Benchmark for Rb2MnF6 (Fm-3m)

Volume. Calculations give 18.38 Å³/atom with PET-OMat-S (machine-learned potential), 16.84 Å³/atom with DFT-PBEsol, 16.78 Å³/atom with DFT-r2SCAN, 16.87 Å³/atom with r²SCAN+U, 18.49 Å³/atom with MACE-MPA-0 (machine-learned potential), 17.53 Å³/atom with PET-OMat-S+D3(BJ) (machine-learned potential), 18.42 Å³/atom with DFT-PBE, 16.21 Å³/atom with r²SCAN+U+rVV10 and 17.75 Å³/atom with AM05. Experiment gives 16.64 Å³/atom (diffraction).

Lattice constant a. Calculations give 8.464 Å with DFT-PBEsol. Experiment gives 8.43 Å (cubic, K2PtCl6 type, X-ray powder diffraction).

Highest zone-center phonon (calculated without LO-TO splitting). Calculations give 623 cm⁻¹ with r²SCAN+U. In the lab it is 630 cm⁻¹ (powder, infrared absorption in Nujol mull).

Density. Calculations give 3.72 g/cm³ with DFT-r2SCAN, 3.87 g/cm³ with r²SCAN+U+rVV10, 3.724 g/cm³ with DFT-PBEsol, 3.71 g/cm³ with r²SCAN+U and 3.4 g/cm³ with DFT-PBE. In the lab it is 3.73 g/cm³ (cubic, K2PtCl6 type, X-ray density) and 3.7 g/cm³ (cubic, K2PtCl6 type, flotation).